First-principles data

## fluorite-type TbH2
PBEsol results
remark: not the ground state
atomic volume: 11.6 Å³/atom
observed: volume = 12.03 Å³/atom (diffraction)

## La2BiAlO6 (P4/mmm)
MACE-MPA-0 (machine-learned potential) results
atomic volume: 14.2 Å³/atom

## SmAsO4 (I41/a)
MACE-MPA-0 (machine-learned potential) results
atomic volume: 12.8 Å³/atom

## PbZnSe2 (Cm)
LDA results
atomic volume: 26.2 Å³/atom

## ordered Mg0.5Zn0.5O (P3m1)
PBEsol results
atomic volume: 11.8 Å³/atom

## Sr2HfRuO6 (P4/mmm)
SevenNet-0 (machine-learned potential) results
atomic volume: 13.5 Å³/atom

## ordered Ga0.5Al1.5O3 (Cm)
r²SCAN results
atomic volume: 9.6 Å³/atom

## ordered AlP0.25As0.75 (I-42m)
GFN1-xTB (tight binding) results
atomic volume: 21.5 Å³/atom

## ordered MoS1.5Se0.25Te0.25 (P3m1)
GFN1-xTB (tight binding) results
remark: doubtful: it relaxed to a cell whose proportions differ from the given one's by over 8%
atomic volume: 18.3 Å³/atom

## Ag2ZnIn2S5 (P3m1), +3% biaxial strain in the (0001) plane
PBE+D3(BJ) results
atomic volume: 25.0 Å³/atom

## Al2B4N5As (Amm2)
rev-vdW-DF2 results
atomic volume: 11.2 Å³/atom

## LaAs (P63/mmc), started as NiAs type
SevenNet-0 (machine-learned potential) results
atomic volume: 30.0 Å³/atom
observed: LaAs (Fm-3m): volume = 28.72 Å³/atom (diffraction)

## ordered Hg0.5Zn0.5S (P3m1), +0.5% biaxial strain in the (10-10) plane
PET-OMAD-S+D3(BJ) (machine-learned potential) results
atomic volume: 21.5 Å³/atom

## modderite (CoAs)
SevenNet-0 (machine-learned potential) results
atomic volume: 13.5 Å³/atom
observed: volume = 13.52 Å³/atom (diffraction)

## TiRuO3 (R3c), at 10 GPa
r²SCAN results
atomic volume: 9.9 Å³/atom

## rorisite (CaFCl) (P4/nmm), +1.2% biaxial strain in the (100) plane
PBE results
atomic volume: 18.0 Å³/atom
observed: unstrained CaFCl (P4/nmm): volume = 17.23 Å³/atom (diffraction)

## IrCo3 (Cmc21)
SevenNet-0 (machine-learned potential) results
atomic volume: 11.7 Å³/atom

## B5AlN5P (P3m1)
PBEsol results
atomic volume: 7.5 Å³/atom

## Fe5Pt2Ni3 (P4/mmm)
PBEsol results
atomic volume: 11.9 Å³/atom

## LuIn2GaO6 (R3)
LDA results
atomic volume: 11.7 Å³/atom

## Ru2RhAgAl4 (R-3m)
PBE results
atomic volume: 14.0 Å³/atom

## ZrNb5N6 (Cmmm)
r²SCAN results
atomic volume: 11.0 Å³/atom

## Ge3BiGaTe6 (R3m)
rev-vdW-DF2 results
atomic volume: 28.8 Å³/atom

## Sr2Zr2Se3Te3 (Amm2)
PBE results
atomic volume: 32.5 Å³/atom

## ordered HgS0.8Te0.2 (I-4m2)
LDA results
atomic volume: 26.5 Å³/atom

## ordered Sn0.5Si0.5O2 (P2), -1.5% uniaxial strain along [100]
PBEsol results
atomic volume: 14.0 Å³/atom

## ordered Zr0.25Ti0.75O2 (P-4m2), -3.6% biaxial strain in the (110) plane
PET-OMAD-S (machine-learned potential) results
atomic volume: 11.6 Å³/atom

## Pt3CoGeSi3 (Pm)
r²SCAN results
atomic volume: 14.5 Å³/atom

## PbSiGe2 (P-4m2), +1% biaxial strain in the (001) plane
rev-vdW-DF2 results
atomic volume: 27.2 Å³/atom

## ordered EuS0.5Se0.5 (R-3m)
PBE results
atomic volume: 26.5 Å³/atom

## SnGe2SeTe2 (Cm)
SevenNet-0 (machine-learned potential) results
atomic volume: 28.8 Å³/atom

## MoGaAs (I4mm)
LDA results
atomic volume: 14.6 Å³/atom